Computed values

With DFT (PBEsol), we obtain for CdZn3O4 [Cm] a volume of 12.9 Å³ per atom. With bond-order (force field), we obtain for ordered Cd0.5Zn0.5Te [#156] (ε_biax = -0.75% in the (0001) plane) a volume of 30.4 Å³ per atom. With DFT (PBE), we obtain for InGaN2 [P-4m2] a volume of 13.9 Å³ per atom. With PET-OMAD-S (machine-learned potential), we obtain for Ga2AlP3 [Imm2] a volume of 20.2 Å³ per atom. With DFT (PBE), we obtain for Sn2ZrTiO6 [R3m] a volume of 13.9 Å³ per atom. With PET-OMat-S (machine-learned potential), we obtain for NaSr2SiI [#99] (uniaxially strained by -2% along [001]) a volume of 43.2 Å³ per atom. Calculations on ordered In0.5Ga1.5O3 [#146] (uniaxially strained by +1.5% along [0001]) with GFN1-xTB (tight binding) yield a volume of 11.2 Å³ per atom. Calculations on HfZrSi2O8 [I-4m2] (+4.5% biaxial strain in the (001) plane) with DFT (PBEsol) yield a volume of 11.6 Å³ per atom. Calculations on TaCu [#166] (ε_biax = +0.75% in the (0001) plane) with PET-MAD-S 1.6 (machine-learned potential) yield a volume of 15.4 Å³ per atom. Calculations on ordered W0.75Mo0.25Si2 [#10] (uniaxially strained by +0.8% along [001]) with PET-OMat-S (machine-learned potential) yield a volume of 13.7 Å³ per atom. With r2SCAN meta-GGA, we obtain for CsO3Cl [Pnma] a volume of 21.9 Å³ per atom. As measured, CsO3Cl (R3m) has a volume of 19.67 Å³/atom (298 K, diffraction). Calculations on ordered Hg0.5Zn0.5S [#8] (uniaxially strained by -1.5% along [010]) with r2SCAN meta-GGA yield a volume of 22.5 Å³ per atom. Calculations on Cs2CuAlCl6 [Fm-3m] with DFT (PBE) yield a volume of 25.8 Å³ per atom. With SevenNet-0 (machine-learned potential), we obtain for TaWCo6 [#123] (ε_biax = -1.2% in the (001) plane) a volume of 11.8 Å³ per atom. Calculations on antifluorite dipotassium hexabromorhenate (ε_biax = -1.2% in the (001) plane) with CHGNet 0.3.0 (machine-learned potential) (remark: not the ground state) yield a volume of 32.8 Å³ per atom. As measured, unstrained K2ReBr6 (Fm-3m) has a volume of 31.65 Å³/atom (diffraction). Calculations on ordered SrZr0.25Ti0.75O3 [#47] (at 4 gigapascals) with rigid-ion Morse (force field) yield a volume of 12.4 Å³ per atom. Calculations on TaNb5N6 [#44] with r2SCAN meta-GGA yield a volume of 10.9 Å³ per atom. Calculations on RuNi2Al6 [#164] with PET-OMat-S (machine-learned potential) yield a volume of 15.8 Å³ per atom. Calculations on Sn2SSe3 [P3m1] (at 1.5 GPa) with SevenNet-0+D3(BJ) (machine-learned potential) yield a volume of 23.2 Å³ per atom. Calculations on TiTaSi4 [#22] with PET-OMat-S (machine-learned potential) yield a volume of 14.5 Å³ per atom. Calculations on anatase-type tin(IV) oxide with CHGNet 0.3.0+D3(BJ) (machine-learned potential) yield a volume of 14.0 Å³ per atom. In the lab, SnO2 (P42/mnm) shows a volume of 11.92 Å³/atom (diffraction). With DFT (PBEsol), we obtain for La2SSe2 [P-6m2] a volume of 33.9 Å³ per atom. With PET-OMat-S (machine-learned potential), we obtain for InB3N2As2 [#160] a volume of 12.6 Å³ per atom. Calculations on WPt [#51] with DFT-LDA yield a volume of 14.8 Å³ per atom.